Computed values

When terbium orthoferrite (space group Pnma) is calculated with r2SCAN+D4, the lattice parameter a is 5.599 Å, the lattice parameter b is 7.592 Å and the unit-cell parameter c is 5.270 Å. Measurements on TbFeO3 (Pnma) find a = 5.602, b = 7.635, c = 5.326 Å (diffraction, on the paper's own axes).
We ran OFR2 on AlTi₄N₃ (space group P6₃/mmc) and found that its lattice parameter a is 2.969 Å and its unit-cell parameter c is 23.327 Å. Measurements on it find a = 2.99, c = 23.37 Å.
We ran optB88-vdW on thallium gallium telluride (space group I4/mcm) and found that its lattice parameter a is 8.548 Å and its unit-cell parameter c is 6.939 Å. Experimentally, it has a = 8.43, c = 6.858 Å (TlSe type, 298 K, X-ray powder diffraction).
When chalcopyrite zinc tin arsenide is calculated with r2SCAN+D4, the lattice parameter a is 5.843 Å and the unit-cell parameter c is 11.720 Å. In the lab, it shows a = 5.851, c = 11.703 Å (experimental value quoted from earlier work).
When wurtzite magnesium telluride is calculated with DFT (r2SCAN), the lattice parameter a is 4.589 Å and the unit-cell parameter c is 7.451 Å. Experiment gives MgTe (P63mc) a = 4.52, c = 7.33 Å (diffraction).
We ran DFT (LDA) on cohenite (iron carbide) and found that its lattice parameter a is 4.823 Å, its lattice parameter b is 6.499 Å and its unit-cell parameter c is 4.290 Å. As measured, it has a = 5.092, b = 6.751, c = 4.514 Å (polycrystal, X-ray diffraction, on the paper's own axes).
We ran DFT (LDA) on LiCrGe₂O₆ (space group P2₁/c) and found that its lattice parameter a is 9.470 Å, its lattice parameter b is 8.561 Å, its unit-cell parameter c is 5.233 Å and its angle β between lattice vectors a and c is 103.02 °. In experiments on LiCrGe2O6 (P21/c), a = 9.792, b = 8.715, c = 5.335 Å (monoclinic pyroxene, low-temperature, 2 K, neutron powder diffraction, on the paper's own axes).
We ran RPBE on C14 YOs2 (space group P63/mmc) and found that its lattice parameter a is 5.343 Å and its unit-cell parameter c is 8.924 Å. Experiment gives it a = 5.303, c = 8.786 Å (MgZn2 type).
When Co3O4 (space group Fd-3m) is calculated with r2SCAN+D3 (remark: D3 may have made this false), the lattice parameter a is 8.024 Å. In experiments on Co3O4 (Fd-3m), a = 8.09 Å (H1_1 (spinel type), diffraction).
When CsTi3Bi5 (space group P6/mmm) is calculated with DFT (LDA), the lattice parameter a is 5.676 Å and the unit-cell parameter c is 9.193 Å.
We ran HSEsol on CrB-type ZrNi and found that its lattice parameter a is 3.198 Å, its lattice parameter b is 9.975 Å and its unit-cell parameter c is 4.018 Å. When it is measured, a = 3.268, c = 4.101 Å (on the paper's own axes).
When spinel cadmium chromium sulfide (space group Fd-3m) is calculated with BEEF-vdW, the lattice parameter a is 10.381 Å. In experiments on CdCr2S4 (Fd-3m), a = 10.21 Å (spinel).
When Ta2NiS5 (space group Cmcm) is calculated with HSE06+D3, the lattice parameter a is 3.376 Å, the lattice parameter b is 11.721 Å and the unit-cell parameter c is 14.943 Å. In the lab, it shows a = 3.415, b = 12.146, c = 15.097 Å (orthorhombic, earlier experimental structure determination, on the paper's own axes).
When pyrite-type RhSe2 (space group Pa-3) is calculated with BEEF-vdW, the lattice parameter a is 6.141 Å. Experimentally, it has a = 6.002 Å (pyrite).
We ran PBE0 on Sc5Sn3 (space group P63/mcm) and found that its lattice parameter a is 8.400 Å and its unit-cell parameter c is 6.082 Å. As measured, Sc5Sn3 (P63/mcm) has a = 8.35, c = 6.055 Å (diffraction).
We ran rev-vdW-DF2 on HfAu₃ (space group Pmmn) and found that its lattice parameter a is 4.818 Å, its lattice parameter b is 6.066 Å and its unit-cell parameter c is 4.918 Å.
We ran AM05 on antifluorite lithium selenide (space group Fm-3m) and found that its lattice parameter a is 5.979 Å. When Li2Se (Fm-3m) is measured, a = 6.01 Å (cF12).
When RhGa₃ (space group P4₂/mnm) is calculated with PBE0, the lattice parameter a is 6.481 Å and the unit-cell parameter c is 6.558 Å. As measured, it has a = 6.481, c = 6.527 Å (powder XRD).
When NbCo₃ (space group P6₃mc) is calculated with DFT-PBE, the lattice parameter a is 4.709 Å and the unit-cell parameter c is 15.452 Å.
We ran vdW-DF-cx on tantalum(V) nitride (space group Cmcm) and found that its lattice parameter a is 3.885 Å, its lattice parameter b is 10.242 Å and its unit-cell parameter c is 10.257 Å. In experiments on it, a = 3.886, b = 10.212, c = 10.262 Å (diffraction, on the paper's own axes).
We ran rev-vdW-DF2 on Fe2(SeO3)3 (space group P63/m) and found that its lattice parameter a is 7.872 Å and its unit-cell parameter c is 7.383 Å. In the lab, it shows a = 7.872, c = 7.326 Å (single crystal, single-crystal X-ray diffraction).
We ran r2SCANh on silver aluminum telluride (space group I-42d) and found that its lattice parameter a is 6.381 Å and its unit-cell parameter c is 12.038 Å. In the lab, AgAlTe2 (I-42d) shows a = 6.309, c = 11.85 Å (chalcopyrite, 298 K).
We ran rev-vdW-DF2 on half-Heusler LuPtBi (space group F-43m) and found that its lattice parameter a is 6.635 Å. In the lab, it shows a = 6.58 Å (half-Heusler (MgAgAs type), single crystal, X-ray diffraction).
When atokite (Pd₃Sn) is calculated with DFT (r2SCAN), the lattice parameter a is 4.011 Å. As measured, it has a = 3.978 Å (296 K, powder XRD).